## orthorhombic CoFe₃NiPd (space group Amm2, no. 38), +0.75% uniaxial strain along [001]
DFT-PBEsol results
volume: 11.6 Å³/atom

## rhombohedral As₆In₇P (space group R3, no. 146), +1.5% biaxial strain in the (11-20) plane
DFT-PBEsol results
computed band gap: 0.00 eV

## trigonal S₃SeZn₄ (space group P3m1, no. 156)
DFT-PBE results
energy of formation: -0.77 eV/atom

## cubic SiSn (space group Pm3̄m, no. 221)
DFT-PBEsol results
volume: 20.6 Å³/atom

## diamond-cubic Ge (space group Fd-3m)
DFT (LDA) results
Vickers hardness (empirical estimate): 7.514 GPa
longitudinal speed of sound in a polycrystal: 5.076 km/s
transverse speed of sound in a polycrystal: 3.035 km/s
elastic Debye temperature: 355.1 K
experimental value: Knoop hardness 780 kgf/mm² (diamond, 300 K), longitudinal speed of sound 5400 m/s (low frequency), transverse speed of sound 3.1 km/s (293 K), Debye temperature 374 K (diamond, 300 K)

## δ-tungsten mononitride, +3% biaxial strain in the (0001) plane
DFT-PBE results
lattice constant a: 2.953 Å
lattice constant c: 2.848 Å
density: 15.27 g/cm³
mean distance to the nearest neighbour: 2.221 Å
shortest distance from W to its first shell of neighbours: 2.221 Å
longest distance from W to its first shell of neighbours: 2.221 Å
experimental value: WN (hexagonal, WC type (Bh), P-6m2): a = 2.893, c = 2.826 Å (possibly oxygen-containing); unstrained WN (hexagonal, P-6m2): density 15940 kg/m³

## orthorhombic MoS₈W₃ (space group Imm2, no. 44), +4.5% shear strain between [001] and [010]
GFN1-xTB (tight binding) results
computed band gap: 1.41 eV
experimental value: Mo0.25W0.75S2 (alloy, P63/mmc): optical gap 1.9 eV (1 layer, reflectance contrast at room temperature)

## triclinic As₃O₁₄PSi₂ (space group P1, no. 1)
DFT-PBEsol results
computed smallest direct gap: 2.692 eV

## trigonal Bi₆SeTe₅ (space group P3m1, no. 156), -3% biaxial strain in the (0001) plane
DFT (LDA) results
remark: doubtful: it includes the strain energy of another functional's geometry
energy relative to the unstrained cell: 9.085 meV/atom

## SeTeW, two-dimensional (2D) nanosheet, -1.2% biaxial strain in its plane
HSE06@PBE results
electron affinity: 3.13 eV

## CdI2, sheet, -3% biaxial strain in its plane
DFT-PBEsol results
mean distance to the nearest neighbour: 2.950 Å
height between the outermost atoms: 3.531 Å
shortest distance from Cd to its first shell of neighbours: 2.950 Å
longest distance from Cd to its first shell of neighbours: 2.950 Å

## WMo3S8 (space group Imm2), -0.8% biaxial strain in the (010) plane
GFN1-xTB (tight binding) results
remark: doubtful: it relaxed to a cell whose proportions differ from the given one's by over 8%
volume: 17.3 Å³/atom

## Sr2HfTiO6 (space group Pmm2)
DFT-PBEsol results
mean electron mass: 1.50 m_e

## 2H-SiC (space group P63mc), +1% uniaxial strain along [0001]
DFT-PBE results
lowest optical phonon at the zone centre (negative if imaginary): 257.4 cm⁻¹
mean electronic relative permittivity: 7.114
experimental value: unstrained SiC (2H, P63mc): electronic permittivity 6.84 (along c)

## tetragonal O₆PbSnSrTi (space group I4̄, no. 82), +1.5% biaxial strain in the (100) plane, other dimensions held
DFT-PBE results
hole mass (harmonic mean over directions): 1.200 m_e

## monoclinic MoN₄WZr₂ (space group Cm, no. 8)
DFT-r2SCAN results
energy of formation: -1.01 eV/atom

## SSeW, two-dimensional (2D) nanosheet
rSCAN results
computed band gap: 1.95 eV

## tetragonal BrClLi₆O₂ (space group P4/mmm, no. 123)
TPSS results
remark: doubtful
hole mass (harmonic mean over directions): 1.160 m_e

## trigonal HfSe₄Zr (space group P3̄m1, no. 164), +2.25% biaxial strain in the (0001) plane
PET-OMat-S+D3(BJ) (machine-learned potential) results
volume: 25.1 Å³/atom

## InVP2Cl2 (space group Cm)
DFT (LDA) results
remark: doubtful
energy of formation: -0.54 eV/atom

## monoclinic In₂N₇Sc₄Y (space group Cm, no. 8), +3.6% uniaxial strain along [010]
DFT-PBEsol results
volume: 12.3 Å³/atom

## Na2O (space group Fm-3m), -1.2% uniaxial strain along [111]
DFT-PBE results
static permittivity: 7.5
experimental value: unstrained Na2O (Fm-3m): static permittivity 15 (at 450 MHz)

## monoclinic Ge₇Si (space group C2/m, no. 12), -0.5% biaxial strain in the (001) plane
DFT-PBEsol results
lattice constant a: 11.22 Å
lattice constant b: 7.955 Å
lattice constant c: 8.024 Å
density: 4.973 g/cm³
mean distance to the nearest neighbour: 2.419 Å
shortest distance from Ge to its first shell of neighbours: 2.402 Å

## monoclinic C₃N₄Zr₇ (space group C2/m, no. 12), -0.8% biaxial strain in the (001) plane
DFT-PBE results
longest distance from N to its first shell of neighbours: 2.345 Å
strain normal to the (001) plane: 0.473 %